Computed values

Pb4S3Te in Amm2 by LDA (remark: doubtful) -> formation energy -0.54 eV per atom
Hf2Al in P63/mmc by LAK -> formation energy -0.29 eV per atom
FeF4 in Cmmm, +1.5% [100] uniaxial strain by MS0 (remark: not the ground state) -> net magnetic moment 0.00 μB per atom
NaIrF6 in R-3 by r²SCAN (remark: doubtful: two programs disagree under PBEsol) -> lowest optical phonon at the zone centre (negative if imaginary) -1042 cm⁻¹
fct FePt, at 3 GPa by GW (G0W0@PBEsol) -> computed band gap 0.00 eV
SnPbInI7 in Cm by PBEsol (remark: doubtful: two programs disagree under PBEsol) -> hole mass (harmonic mean over directions) 1.608 m_e
Na2MnI5Br in I4mm by HSE06 -> net magnetic moment 0.33 μB per atom
AlGaV2O8 in C2/m by SevenNet-l3i5 (machine-learned potential) -> lowest optical phonon at the zone centre (negative if imaginary) 158.4 cm⁻¹
Li3Tl in Fm-3m, +1% (111) biaxial strain, out-of-plane dimension fixed by PBEsol -> computed band gap 0.00 eV
Mg2CdZnO4 in R-3m by LDA -> shear modulus (Hill average) 95.32 GPa, Young's modulus (Hill average) 242.8 GPa, elastic constant C11 307.8 GPa, elastic constant C12 110.7 GPa, elastic constant C13 112.1 GPa
RbIrSe2 in P-3m1 by rSCAN -> computed smallest direct gap 1.454 eV
NiAu2Zn in P4mm by PBEsol -> bulk modulus 168 GPa
CdRh2Al in Fm-3m, lattice parameters set to CdRh2In values by HISS -> computed band gap 0.00 eV
HfRuN in P4/nmm by HSE06 -> lowest optical phonon at the zone centre (negative if imaginary) 119.9 cm⁻¹
NiC2N2SeS in Cm by LDA+U (remark: doubtful) -> mean electron effective mass 1.21 electron masses
CsRbNa2S2 in P4mm by PBEsol -> volume 28.3 Å³ per atom
ReB2 in R-3m, (10-10) biaxial strain, ε = +0.8% by r²SCAN -> strain normal to the (10-10) plane -0.480 %
HfS3 in P21/m by optB88-vdW -> volume 20.6 Å³ per atom
Hf3Mn2Pd in P4/mmm by PBEsol -> volume 16.0 Å³ per atom
ScAuO in P4/nmm by SevenNet-l3i5+D3(BJ) (machine-learned potential) (remark: doubtful: it relaxed to a cell whose proportions differ from the given one's by over 8%) -> bulk modulus 100 GPa
Au3NbSe2STe in Cm by PBEsol -> formation energy -0.31 eV per atom
CsN3 in R-3m by SG4 (remark: doubtful) -> hole mass (harmonic mean over directions) 2.462 m_e
CdS in I4/m by CAM-B3LYP -> computed band gap 4.83 eV [expt.: CdS (wurtzite, P63mc): band gap = 2.42 eV (at Γ)]
MgCdHg2Te4 in P3m1 by r²SCAN-L (remark: doubtful: the gap is so narrow that the bands may be inverted) -> hole mass (harmonic mean over directions) 0.105 m_e
BaO3 in Aea2 by HLE16 (remark: doubtful) -> mean electron effective mass 2.66 electron masses
Rb2ZrF6 in Fm-3m by PBEsol (remark: doubtful) -> hole mass (harmonic mean over directions) 7.214 m_e
CoGa in R-3m by r²SCAN -> elastic constant C33 369.7 GPa, elastic constant C44 75.91 GPa, highest zone-centre vibration of the computed cell 262.9 cm⁻¹, Poisson's ratio (Hill average) 0.310, longitudinal speed of sound in a polycrystal 5.858 km/s, transverse speed of sound in a polycrystal 3.074 km/s
HfGeTe in P4/nmm by TM -> volume 20.6 Å³ per atom [expt.: volume = 21.22 Å³/atom (diffraction)]
RbCdYBr5Cl in P1, [001] axis strained by +2%, remaining dimensions unchanged by HSE06 -> computed band gap 4.66 eV
Cs2TlTaSe4 in I-42m by LDA -> volume 33.6 Å³ per atom
Sr2CaSSe2 in C2/c by PET-OMat-S (machine-learned potential) -> formation energy -2.07 eV per atom
NbOsP in F-43m by mTASK -> hole mass (harmonic mean over directions) 0.469 m_e